Simulation summary

Calculations on Pb2ZrHfO6 [P4/mmm, no. 123] with PBEsol yield a ρ of 9.217 g/cc, a mean nearest-neighbour (NN) spacing of 2.230 Å, an a-axis lattice constant of 4.126 Å, a lattice parameter c of 8.255 Å and a ⟨d_NN⟩ (Hf site, 6-fold coordination) of 2.060 Å.

With PBEsol, we obtain for Ga2AlSbAs2 [P3m1] a ρ of 4.871 g/cc, a mean nearest-neighbour (NN) spacing of 2.488 Å, an a-axis lattice constant of 4.126 Å, a lattice parameter c of 10.13 Å and a ⟨d_NN⟩ (Sb site, 4-fold coordination) of 2.606 Å.

Calculations on hexagonal ZnSe with PBE yield a ρ of 5.066 g/cc, a mean nearest-neighbour (NN) spacing of 2.485 Å, an a-axis lattice constant of 4.052 Å, a lattice parameter c of 6.656 Å and a ⟨d_NN⟩ (Se site, 4-fold coordination) of 2.486 Å. Measurements on it find a density of 5.26 g/cm³ (wurtzite, 300 K) and a = 4 Å (wurtzite, metastable phase).

Calculations on HfNbW2Mo2 [Imm2, no. 44] with r2SCAN yield a ρ of 13.01 g/cc, a mean nearest-neighbour (NN) spacing of 2.800 Å, an a-axis lattice constant of 5.285 Å, a lattice parameter b of 5.340 Å, a lattice parameter c of 7.516 Å and a ⟨d_NN⟩ (Nb site, 16-fold coordination) of 3.150 Å.

Calculations on KCuNbN2 [P-4m2] with PBEsol yield a ρ of 4.431 g/cc, a mean nearest-neighbour (NN) spacing of 2.215 Å, an a-axis lattice constant of 3.669 Å, a lattice parameter c of 6.225 Å and a ⟨d_NN⟩ (Nb site, 4-fold coordination) of 2.056 Å.

Calculations on PrCrSe3 [Pm-3m, no. 221] with PBEsol yield a ρ of 6.454 g/cc, a mean nearest-neighbour (NN) spacing of 2.599 Å, an a-axis lattice constant of 4.800 Å and a ⟨d_NN⟩ (Se site, 2-fold coordination) of 2.400 Å.

With PBEsol, we obtain for Nb3Ga2 [P4/mbm] a ρ of 8.445 g/cc, a mean nearest-neighbour (NN) spacing of 2.566 Å, an a-axis lattice constant of 6.876 Å, a lattice parameter c of 3.478 Å and an average distance from the Nb site to the atoms in its nearest-neighbour shell of 2.819 Å. Experiment gives it a = 6.922, c = 3.5 Å (diffraction).

Calculations on ZrTa3Si4 [Pmm2, no. 25] with LDA yield a ρ of 9.743 g/cc, a mean nearest-neighbour (NN) spacing of 2.628 Å, an a-axis lattice constant of 3.382 Å, a lattice parameter b of 7.845 Å, a lattice parameter c of 4.795 Å and an average distance from the Ta site to the atoms in its nearest-neighbour shell of 2.838 Å.

Calculations on Bi2O3 [Fdd2, no. 43] with PBE yield a ρ of 8.333 g/cc, a lattice parameter c of 3.743 Å and a ⟨d_NN⟩ (Bi site, 4-fold coordination) of 2.291 Å. When Bi2O3 (bismite, P21/c) is measured, the density is 9 g/cm³.

With PBE, we obtain for Cd5S3SeTe [Imm2, no. 44] a ρ of 5.006 g/cc, a mean nearest-neighbour (NN) spacing of 2.623 Å, an a-axis lattice constant of 4.339 Å, a lattice parameter b of 4.340 Å, a lattice parameter c of 30.47 Å and a ⟨d_NN⟩ (Cd site, 4-fold coordination) of 2.654 Å.

Calculations on Pd [Fm-3m] (+1% biaxial strain in the (001) plane) with PBEsol yield a ρ of 12.09 g/cc, a mean nearest-neighbour (NN) spacing of 2.733 Å, a smallest first-neighbour distance of palladium of 2.733 Å, a maximum first-shell Pd–neighbour separation r_max of 2.767 Å and a relative change in the (001) interplanar spacing of -1.497 %. When unstrained Pd (Fm-3m) is measured, the density is 12.02 g/cm³ (at STP).

Calculations on Mg4VN4 [P-43m, no. 215] (+1.2% biaxial strain in the (110) plane) with PBEsol yield a ρ of 3.062 g/cc, a mean nearest-neighbour (NN) spacing of 2.051 Å, a smallest first-neighbour distance of nitrogen of 1.992 Å, a maximum first-shell N–neighbour separation r_max of 2.158 Å and a relative change in the (110) interplanar spacing of -0.807 %.

With PBE, we obtain for CsCl-type RuTi a ρ of 8.458 g/cc, a mean nearest-neighbour (NN) spacing of 2.668 Å, an a-axis lattice constant of 3.081 Å and a ⟨d_NN⟩ (Ti site, 8-fold coordination) of 2.668 Å. When it is measured, a = 3.067 Å (B2).

Calculations on Ge2HfN4 [P21/m, no. 11] with PBE yield a ρ of 6.372 g/cc, a mean nearest-neighbour (NN) spacing of 1.899 Å, an a-axis lattice constant of 8.133 Å, a lattice parameter b of 3.228 Å, a lattice parameter c of 8.330 Å and an angle β between the conventional lattice vectors a and c of 115.1 degrees.

Calculations on LiCuIBr [P3m1, no. 156] with PBEsol yield a ρ of 4.458 g/cc, a mean nearest-neighbour (NN) spacing of 2.499 Å, an a-axis lattice constant of 4.205 Å, a lattice parameter c of 6.746 Å and a ⟨d_NN⟩ (I site, 4-fold coordination) of 2.627 Å.

Calculations on TiTaNbC3 [P-3m1] (P-3m1 order with 33% unlike pairs) with PBEsol yield a ρ of 9.314 g/cc, a mean nearest-neighbour (NN) spacing of 2.189 Å, an a-axis lattice constant of 3.113 Å and a lattice parameter c of 15.20 Å.

With PBE+D3(BJ), we obtain for Al2B4N5As [Amm2, no. 38] a ρ of 2.617 g/cc, a mean nearest-neighbour (NN) spacing of 1.495 Å, an a-axis lattice constant of 6.325 Å, a lattice parameter b of 8.110 Å, a lattice parameter c of 5.992 Å and a ⟨d_NN⟩ (As site, 3-fold coordination) of 2.200 Å.

With PBEsol, we obtain for CO2 [Ima2, no. 46] a ρ of 2.634 g/cc, a mean nearest-neighbour (NN) spacing of 1.386 Å, an a-axis lattice constant of 8.601 Å, a lattice parameter b of 6.394 Å, a lattice parameter c of 4.036 Å and a ⟨d_NN⟩ (C site, 4-fold coordination) of 1.394 Å. In experiments on CO2 (solid, Pa-3), the density is 1.56 g/cm³ (solid).

With PBEsol, we obtain for NbP [I41md, no. 109] a ρ of 6.620 g/cc, a mean nearest-neighbour (NN) spacing of 2.517 Å, an a-axis lattice constant of 3.318 Å, a lattice parameter c of 11.29 Å and a ⟨d_NN⟩ (Nb site, 6-fold coordination) of 2.521 Å. In the lab, NbP (I41md) shows a density of 6.5 g/cm³ (tetragonal, 298 K) and a = 3.34, c = 11.408 Å (β).

Calculations on Mg4SSe3 [Cm] (Cm order with 46% unlike pairs) with PBEsol yield a ρ of 3.018 g/cc, a mean nearest-neighbour (NN) spacing of 2.504 Å, an a-axis lattice constant of 13.38 Å, a lattice parameter b of 8.341 Å, a lattice parameter c of 9.844 Å and an angle β between the conventional lattice vectors a and c of 132.8 degrees.

Calculations on CuAu-ordered GaAlN2 [P-4m2] with PBE yield a ρ of 4.622 g/cc, a mean nearest-neighbour (NN) spacing of 1.923 Å, an a-axis lattice constant of 3.168 Å, a lattice parameter c of 4.463 Å and a shortest interatomic distance involving Ga of 1.968 Å.

With PBE, we obtain for westerveldite (FeAs) a ρ of 8.018 g/cc, a mean nearest-neighbour (NN) spacing of 2.337 Å, an a-axis lattice constant of 5.469 Å, a lattice parameter b of 3.277 Å, a lattice parameter c of 6.045 Å and a ⟨d_NN⟩ (As site, 8-fold coordination) of 2.533 Å. In the lab, it shows a density of 7.83 g/cm³ and a = 5.442, b = 3.373, c = 6.028 Å (orthorhombic MnP-type, 300 K, Pnma setting, diffraction, on the paper's own axes).

Calculations on Ga5AlAs5P [P3m1, no. 156] with PBEsol yield a ρ of 4.861 g/cc, a mean nearest-neighbour (NN) spacing of 2.424 Å, an a-axis lattice constant of 3.964 Å, a lattice parameter c of 19.61 Å and a ⟨d_NN⟩ (P site, 4-fold coordination) of 2.397 Å.

Calculations on MgZnAl4S8 [F-43m, no. 216] with PBEsol yield a ρ of 2.957 g/cc, a mean nearest-neighbour (NN) spacing of 2.374 Å, an a-axis lattice constant of 10.07 Å and a ⟨d_NN⟩ (S site, 4-fold coordination) of 2.402 Å.